{"formula": "Hf2TiTe6", "sg": "R-3", "case": "sheet, 1 layer", "xc": "PBEsol", "remark": "doubtful", "E_vac − E_F [eV]": 4.77}
{"formula": "SrAu2Sn2(010) surface", "sg": "P21/m", "case": "6.9 Å thin film", "xc": "r2SCAN", "density of electronic states g(E) within roughly 0.2 eV on either side of the Fermi level [states/eV per atom]": 0.503}
{"formula": "ordered Hf0.2Ti0.8SeTe", "sg": "P3m1", "xc": "HSE06+D3(BJ)", "density of electronic states g(E) within roughly 0.4 eV on either side of the Fermi level [states/eV per atom]": 0.283}
{"formula": "ordered In0.8Ga0.2N", "sg": "R3m", "case": "neutral nitrogen vacancy (V_N) (site 3 of 5), cell size N_atoms = 30", "xc": "r2SCAN+D3(BJ)", "remark": "doubtful", "total magnetization of the cell [Bohr magnetons]": 0.465, "largest single-site spin moment (m_max) [Bohr magnetons]": 0.027}
{"formula": "HfNbMo2N4", "sg": "P3m1", "case": "substitutional tungsten on the niobium site (W_Nb), site fraction 1/4", "xc": "HSE06", "density of electronic states g(E) within roughly 0.4 eV on either side of the Fermi level [states/eV per atom]": 0.366}
{"formula": "Pt4Cu5(001) surface", "sg": "I4/mmm", "case": "3.8 Å thin film", "xc": "r2SCAN+SOC", "E_vac − E_F [eV]": 5.20}
{"formula": "Ti3VC2P2(11-20) surface", "sg": "P3m1", "case": "4.7 Å thin film", "xc": "WC", "E_vac − E_F [eV]": 4.09}
{"formula": "Tl2GeF6", "sg": "Fm-3m", "case": "(110) surface, 6.0 Å film", "xc": "r2SCAN", "average nearest-neighbor distance ⟨d_NN⟩ [angstrom]": 2.033, "distance between the top and bottom atomic planes of the slab [angstrom]": 5.185, "minimum nearest-neighbour distance [angstrom]": 1.794}
{"formula": "Ti4SnC2P(11-20) surface", "sg": "P-6m2", "case": "7.9 Å thin film", "xc": "LDA", "density of electronic states g(E) within roughly 0.2 eV on either side of the Fermi level [states/eV per atom]": 0.481}
{"formula": "SrMnSb2", "sg": "P4/nmm", "xc": "rVV10", "remark": "not the ground state", "density of electronic states g(E) within roughly 0.4 eV on either side of the Fermi level [states/eV per atom]": 0.751, "largest single-site spin moment (m_max) [Bohr magnetons]": 3.708, "experiment": "SrMnSb2 (orthorhombic Pnma): ordered moment 4 μB (single crystal, for Mn, 80 K, single-crystal neutron diffraction)"}
{"formula": "La3Pt2Si4", "sg": "C2/m", "case": "neutral native silicon interstitial (Si_i), cell size N_atoms = 27", "xc": "WC", "density of electronic states g(E) within roughly 0.4 eV on either side of the Fermi level [states/eV per atom]": 0.559}
{"formula": "Sc2GeTe", "sg": "R3m", "xc": "PET-OMAD-S (machine-learned potential)", "single-crystal elastic constant C44 [GPa]": 46.81, "ν_VRH": 0.288, "longitudinal wave speed c_L in a polycrystal [km s⁻¹]": 4.673, "aggregate shear-wave velocity V_S [km s⁻¹]": 2.552, "Debye temperature derived from elastic moduli [K]": 299.1}